{"compound": "tetragonal SnZr2Al", "space_group": "I4/mmm", "method": "r2SCAN", "volume [A^3/atom]": 20.6}
{"compound": "orthorhombic Ta2ZrNbSi2", "space_group": "Fmm2", "method": "LDA", "volume [A^3/atom]": 16.2}
{"compound": "Ru2Al3", "space_group": "I4/mmm", "system": "-2% uniaxial strain along [100]", "method": "PET-OMat-S (machine-learned potential)", "volume [A^3/atom]": 13.7}
{"compound": "rhombohedral Cd2Ti3", "space_group": "R-3m", "method": "PBEsol", "volume [A^3/atom]": 17.9}
{"compound": "SrZnSi", "space_group": "P63/mmc", "method": "r2SCAN", "volume [A^3/atom]": 23.8}
{"compound": "tetragonal Al3Ru4W", "space_group": "I4/mmm", "system": "-1.5% uniaxial strain along [100]", "method": "MACE-MPA-0 (machine-learned potential)", "volume [A^3/atom]": 13.9}
{"compound": "wurtzite BeS", "system": "+2% biaxial strain in the (0001) plane", "method": "PET-MAD-S 1.6 (machine-learned potential)", "volume [A^3/atom]": 15.0}
{"compound": "TaMo2SiC4", "space_group": "P3m1", "method": "HSE12", "volume [A^3/atom]": 12.0}
{"compound": "tetragonal CdSb2", "space_group": "I4_122", "system": "+0.75% biaxial strain in the (110) plane", "method": "PBEsol", "volume [A^3/atom]": 30.9}
{"compound": "trigonal ordered Si0.5Ge0.5", "space_group": "P3m1", "system": "+4.5% biaxial strain in the (0001) plane", "method": "GFN1-xTB (tight binding)", "volume [A^3/atom]": 24.8}
{"compound": "hexagonal Ga2FeSi", "space_group": "P6_3/mmc", "system": "-2.4% biaxial strain in the (0001) plane", "method": "HISS", "volume [A^3/atom]": 12.5}
{"compound": "PbHfO3", "space_group": "P21/m", "method": "PET-OMAD-S (machine-learned potential)", "volume [A^3/atom]": 14.8, "lab value": "PbHfO3 (Pbam): volume = 14.10 Å³/atom (100 K, diffraction)"}